We ran MS1 on ZrTiAl6 (P-6m2) and found that its average volume per atom is 16.7 Å^3/atom. We ran DFT (r2SCAN) on ordered InGa0.5Al0.5O3 (P-6m2) and found that its cell parameter a is 3.293 Å, its cell length c is 11.97 Å, its calculated density is 6.237 g/cc, its mean nearest-neighbour (NN) spacing is 1.962 Å, its min. O–1NN distance is 1.867 Å and its longest center-to-vertex distance in the O coordination polyhedron is 2.183 Å. When Mo2NbIr (P42/mmc) is calculated with SevenNet-l3i5 (machine-learned potential), the bulk modulus K is 264 GPa. We ran DFT (PBEsol) on SrNbIr2Al (I-4m2) and found that its density of states within about 0.2 eV of the Fermi energy is 0.961 states/eV per atom, its VRH shear modulus G is 33.40 GPa, its modulus of elasticity (Hill average) is 92.74 GPa, its c11 is 160.8 GPa, its c12 is 124.8 GPa and its c13 is 120.2 GPa. We ran r2SCAN+D3(BJ)-ATM on Mg3Hf2ZrIr3Al3 (Imm2) and found that its ΔHf is -0.73 eV/atom. When SrAgAl2Si (Imm2) is calculated with hybrid DFT (HSE06), the calculated energy gap is 0.00 eV. When V2Ni2PtPd (Pmm2) is calculated with DFT (PBEsol), the average volume per atom is 12.6 Å^3/atom. We ran mBEEF on ordered Ga0.2In0.8N (Imm2) and found that its average volume per atom is 14.8 Å^3/atom. We ran MACE-MPA-0 (machine-learned potential) on CsVSSe2 (P-1) and found that its average volume per atom is 31.0 Å^3/atom. We ran WC on Ti3MnFe2 (P4/mmm) and found that its calculated energy gap is 0.00 eV. When wolframite-type gallium niobate is calculated with ωB97X, the calculated minimum direct band gap is 9.889 eV. When BeMg2CdTe4 (Cm) is calculated with hybrid DFT (HSE06), the calculated energy gap is 2.73 eV. When Cd3AsBr2Cl (Pm) is calculated with TASK, the electron effective mass m* is 0.25 m0. We ran vdW-DF2 on K2MgHfTe4 (I-42m) and found that its lowest zone-center optical phonon frequency (negative if imaginary) is 49.82 1/cm. We ran r2SCAN+SOC on MgZr2C (R-3m) and found that its density of states within about 0.2 eV of the Fermi energy is 0.416 states/eV per atom and its average vF is 3.721 10⁵ m/s. When Hf2NiAl3 (R-3m) is calculated with PET-OMat-S (machine-learned potential) (remark: without LO-TO splitting), the highest phonon wavenumber at q = 0 (without LO–TO splitting) is 472 1/cm. When KNaTiF6 (P312) (biaxially strained by +3% in the (10-10) plane) is calculated with DD-RSH-CAM, the calculated minimum direct band gap is 12.67 eV. When TiNbNi2Zn2 (P-3m1) (at 5 gigapascals) is calculated with PET-OMAD-S (machine-learned potential), the average volume per atom is 12.8 Å^3/atom. We ran DFT (LDA) on MgY2B6 (P6/mmm) and found that its average volume per atom is 10.8 Å^3/atom. When Ga5AlP3N3 (P3m1) is calculated with DFT (PBEsol), the lowest zone-center optical phonon frequency (negative if imaginary) is 51.13 1/cm. We ran DFT (r2SCAN) on Ca4H6BrCl (C2/m) (biaxially strained by -0.75% in the (010) plane) and found that its E(ε) − E(0) is 0.473 meV per atom and its average of the two in-plane principal stresses (tension taken as positive) is -0.709 GPa. We ran hybrid DFT (HSE06) on Zn2CdSe3 (I212121) and found that its average distance d_avg from Cd to the 4 nearest atoms is 2.659 Å. We ran DFT (r2SCAN) on Li2CaMgBr4Cl2 (P1) ([010] axis strained uniaxially by -2%) and found that its cell parameter a is 6.702 Å, its b is 6.666 Å, its cell length c is 7.311 Å, its calculated density is 3.169 g/cc, its mean nearest-neighbour (NN) spacing is 2.547 Å and its min. Ca–1NN distance is 2.703 Å. When CrMn2Ga (Fm-3m) is calculated with DFT (PBEsol) (remark: doubtful), the bulk modulus K is 224 GPa. We ran DFT (r2SCAN) on Ga2STe2 (Imm2) and found that its average volume per atom is 29.2 Å^3/atom. When Sr3Ca3SnS8 (R-3m) ([11-20] axis strained uniaxially by -3%) is calculated with DFT (r2SCAN), the εs is 10.1. When CdLa3O (Pm-3m) is calculated with HSE12s, the lowest zone-center optical phonon frequency (negative if imaginary) is 77.09 1/cm. When AuAg2In (I4/mmm) is calculated with DFT (PBEsol), the ΔHf is -0.12 eV/atom. When D019 WCo3 (ε_biax = +3% in the (10-10) plane, all other strains zero) is calculated with hybrid DFT (HSE06), the calculated energy gap is 0.00 eV. We ran DFT (r2SCAN) on B3 magnesium telluride (uniaxially strained by +2.4% along [110], zero transverse strain) and found that its calculated energy gap is 2.92 eV. Experimentally, unstrained MgTe (F-43m) has a band gap of 3.5 eV (quoted in the Experimental column of Table 1). When LiSnN (P63mc) (in the LiGeN lattice) is calculated with DFT (r2SCAN), the calculated energy gap is 0.64 eV. When SrZrAu2 (P4/mmm) (in the SrZrPd2 lattice) is calculated with DFT (PBEsol), the calculated energy gap is 0.00 eV.